Calculated properties

## CrFeCoAl (No. 129)
r2SCAN results
volume: 12 Å3/atom

## YMnNi2Ge2 (No. 164)
r2SCAN results
volume: 16 Å3/atom

## Cu3RuO5 (No. 14)
r2SCAN results
volume: 10 Å3/atom

## Cu2RuO5 (No. 1)
HSE06 results
volume: 11 Å3/atom

## ZrV2O6 (No. 41)
r2SCAN+U results
volume: 10 Å3/atom

## Re3Se4F (No. 2)
r2SCAN+rVV10 results
volume: 20 Å3/atom

## CsTiO2 (No. 122)
r2SCAN+U results
volume: 19 Å3/atom

## CrAu7Bi (No. 10)
r2SCAN results
volume: 19 Å3/atom

## SrTiNb2N5 (No. 11)
r2SCAN+rVV10 results
volume: 13 Å3/atom

## Ta2N3 (No. 71)
r2SCAN results
volume: 12 Å3/atom

## Sn2MoTe5 (No. 143)
r2SCAN+rVV10 results
volume: 30 Å3/atom

## CuFeO2 (copper(I) ferrite) (No. 122)
r2SCAN+U results
volume: 12 Å3/atom
experiment: CuFeO2 (R-3m): volume = 11.41 Å³/atom (diffraction)

## Ti2NiGe2 (No. 26)
r2SCAN results
volume: 15 Å3/atom

## Mg2TiO3(SeO3) (R-3), no spin
r2SCAN+rVV10 results
volume: 12 Å3/atom

## Ti2AuZnSb3 (No. 39)
r2SCAN+rVV10 results
volume: 20 Å3/atom

## Ag2ZnCoS3 (No. 6)
r2SCAN+rVV10 results
volume: 18 Å3/atom

## LaGaHf2O6 (No. 26)
r2SCAN results
volume: 14 Å3/atom

## Nb5CuB3 (No. 12)
r2SCAN results
volume: 13 Å3/atom

## KHgP (P63/mmc)
r2SCAN+rVV10 results
volume: 27 Å3/atom

## GaP3N6 (No. 2)
r2SCAN+rVV10 results
volume: 12 Å3/atom

## CdSnAs (No. 166)
r2SCAN+rVV10 results
volume: 29 Å3/atom

## PNO5 (No. 2)
r2SCAN+rVV10 results
volume: 12 Å3/atom

## Co3ZrO5 (No. 8)
r2SCAN+U results
volume: 11 Å3/atom

## ZnCr2(PO4)2 (C2/c)
r2SCAN+U results
volume: 12 Å3/atom